DFT results

Li2Mg3S4 (lithium magnesium sulfide) in R-3m, no. 166 was studied in DFT-r2SCAN, where its density equals 2.38 g/cm³, its energy above competing phases equals 19 meV/atom and its cohesive energy equals 3.84 eV/atom.

Within DFT-r2SCAN, intermetallic K2Pt7 in R-3m, no. 166 is found to have a volume of 18.9 Å³/atom.

Within DFT-r2SCAN, Ba2CdF6 (barium cadmium fluoride) in Immm, no. 71 is found to have a volume of 17.3 Å³/atom.

a crystal of BP grown at anion share 1 and a temperature of 1100 °C, with beryllium doping of 10^19.7 per cm³ was studied in VASP (PBEsol with hybrid band edges), where its log10 of the holes per cm³ equals 19.68, its acceptor level equals 0.0792 eV and its supersaturation equals 0.770 eV.

intermetallic CsRhPbSn3 in Fmm2, no. 42 was studied in DFT-PBE, where its volume equals 33.5 Å³/atom.

the sulfur-bridged dimer F–Si(O)–S–Si–OH was studied in VASP (PBE, initial state), where its Si 2p shift of the right atom equals 0.69 eV.

diamond (111) terminated with 2/3 H and 1/3 OH under −0.5% strain was studied in DFT-PBEsol (remark: counted from the hydrogen-terminated face), where its added surface stress equals -0.320 N/m.

intermetallic Pr6Pd13Cd4 in Im-3m, no. 229 was studied in DFT-r2SCAN (remark: 4f moments left out), where its net magnetic moment equals 0.00 μB/atom.

Within r²SCAN+rVV10, Tl2TeI6 in P21/c, no. 14 is found to have a volume of 40.1 Å³/atom. Experimentally, it has a volume of 40.12 Å³/atom (diffraction).

Al-doped 4H-SiC (10^19.35 cm⁻³) grown at 1250 °C with an anion share of 1 was studied in HSE06 defect energies in mass action (remark: in holes, at the solubility limit), where its log10 of the doping limit per cm³ equals 17.56.

Within DFT-HSE06, rock salt LaP is found to have a calculated least direct gap of 0.49 eV.

The (1 0 0) surface plane of michenerite (BiPdTe) was studied in DFT-r2SCAN, where its work function equals 4.50 eV.

Within DFT-PBE, the (1 1 0) surface plane of intermetallic Pa3U in Pm-3m, no. 221 is found to have a work function of 3.27 eV.

Si: the Si(001) surface with 1 B, 1 Cl and 3 H added, and 1 Si removed, structure 056d23 was studied in DFT-r2SCAN, where its energy from the start equals -4.15 eV.

Within our DFT code (PBE), AlIn3P2As2/Ga3InAs4 (anion first, ε = +0.2% in Ga3InAs4) (remark: positive if it keeps its carrier in the second material) is found to have a conduction band offset of 0.396 eV.

The (11-20) surface plane of LaSi2 (lanthanum silicide) in P6/mmm, no. 191 was studied in DFT-PBE, where its work function equals 3.53 eV.

Within r²SCAN, of the electrons alone, at long wavelengths, M'-LuTaO4 in P2/c is found to have a birefringence of 0.083.

Within DFT-r2SCAN, TlLaO2 in R-3m is found to have a volume of 19.3 Å³/atom.

intermetallic Ba2La2Bi3 in I213, no. 199 was studied in DFT-PBE, where its density equals 7.28 g/cm³, its cohesive energy equals 3.77 eV/atom and its states at Fermi level equals 0.70 per eV per atom.

Within DFT-r2SCAN, AcPtP (actinium platinum phosphide) in P213, no. 198 is found to have a net magnetic moment of 0.00 μB/atom.

Within DFT-PBE, orthorhombic CrB is found to have a volume of 8.3 Å³/atom. In experiments on it, the volume is 8.55 Å³/atom (diffraction).

Within B3LYP-D3(BJ) saddle energies with OrbMol vibrations in transition-state theory and a hole-coating simulation, Me2NSiHF2 (T = 400 °C) is found to have a log10 of the exposure that coats the hole, in Pa·s of 4.51 and a log10 of the slower surface's coated share of -3.14.

Within DFT-r2SCAN, Mo2N3 (molybdenum nitride) in C2/m, no. 12 is found to have a formation energy of -0.51 eV/atom.

Cs2Ba2Mg3(CO3)6 in R-3 was studied in HSE06+D3, where its volume equals 13.2 Å³/atom.